DFT results

1. monoclinic Cr-Co compound CrCo₂ [Cm], at 4 GPa: MEAM (force field) cell volume per atom 11.0 Å³ per atom
2. rhombohedral W₂HfSi₂C₅ [R3m]: DFT-PBEsol cell volume per atom 12.3 Å³ per atom
3. C14H4S12 [P21], -0.8% uniaxial strain along [100]: r²SCAN+D3(BJ) (remark: doubtful: the cell isn't fully relaxed) cell volume per atom 15.7 Å³ per atom; vs measured: unstrained C14H4S12 (P21): volume 16.21 Å³/atom (210 K, diffraction)
4. pyrite-type PbO₂ [Pa-3]: AM05 cell volume per atom 13.0 Å³ per atom; vs measured: PbO2 (P42/mnm): volume 13.88 Å³/atom (diffraction)
5. Mg2AgAlTe4 [I-42m]: MACE-MPA-0 (machine-learned potential) cell volume per atom 33.0 Å³ per atom
6. orthorhombic cadmium mercury zinc sulfide (CdHgZn₂S₄) [Fmm2]: N12 cell volume per atom 22.0 Å³ per atom
7. orthorhombic Mg-Ti-Zn-Ga compound MgTiZnGa [Pmmm]: DFT-r2SCAN cell volume per atom 16.0 Å³ per atom
8. hexagonal Zr-Fe-Ga compound ZrFeGa [P-62m]: DFT-r2SCAN cell volume per atom 15.3 Å³ per atom